Calculated properties

Q: What does an estimate of Ce³⁺'s light (r²SCAN+U ΔSCF and a learned potential's force constants) give for Ba3Sc2O5Cl2 in I4/mmm?
A: The estimated Stokes shift of Ce³⁺ is 0.74 eV and the estimated width of each of Ce³⁺'s two emission bands at 300 K is 333 meV.

Q: What does r²SCAN+rVV10 give for the (01-18) surface of Cd₃TeSe₂ in No. 156?
A: The surface energy is 0.42 J/m².

Task: estimate the DFT-HSE06 result for B₃S₄Cl in No. 36.
Answer: computed least direct gap 3.72 eV

Q: What does r²SCAN+rVV10 give for Li2MgZnP2 in I-42d?
A: The static permittivity that screens a point charge is 12.8.

Q: What does the study of a defect in HSE06 (on r²SCAN's structures) give for a F-for-O substitution (F_O) in Y₂VO₄(AsO₄) in No. 119?
A: The dopant donor level below the conduction-band bottom, by HSE06 is 1.99 eV and the defect's deepest level by HSE06, from the nearer band edge is 1.99 eV.

Q: What does r²SCAN+rVV10 give for Mg7MoSn8Sb16 in P-4?
A: The shear modulus is 17 GPa and the Young's modulus is 45 GPa.

Q: What does OFR2 give for Pd3PtSb4 in C2/m?
A: The density is 10.22 g/cm³ and the states at Fermi level is 0.43 per eV per atom.

Task: estimate the DFT-r2SCAN result for Ag₈Ru₈O₂₇ in No. 1.
Answer: net magnetic moment 0.03 μB per atom

Q: What does r²SCAN+rVV10 give for GaAl2BC3 in P63mc?
A: The formation energy is -0.04 eV per atom.

Q: What does r²SCAN+rVV10 give for Mg₂BiI in No. 122?
A: The shear modulus is 7 GPa and the Young's modulus is 19 GPa.

Task: estimate the r²SCAN+U result for TiV₄O₁₂ in No. 198 (element: O).
Answer: energy of a vacancy of O in a face 0.15 eV

Task: estimate the r²SCAN+rVV10 result for the (102) surface of As₄S₄ (arsenic(II) sulfide) in No. 15.
Answer: surface energy 0.19 J/m²